Calculated properties

AuBr (P42/ncm), -1.6% biaxial strain in the (001) plane; PBE+D3(BJ); lattice constant a 4.138 Å; c-axis length 12.60 Å; crystallographic density Dx 8.527 g/cm^3; average distance from each atom to its closest neighbor 2.494 Å; shortest center-to-vertex distance in the Au coordination polyhedron 2.494 Å; first-shell Au bond distance (max.) 2.494 Å; vs experiment: unstrained AuBr (P42/ncm): a = 4.296, c = 12.146 Å (diffraction); unstrained AuBr (phase not stated): density = 7.9 g/cm³
Sr2CaRu3O9 (P4/mmm); PBEsol; enthalpy of formation -1.82 eV atom⁻¹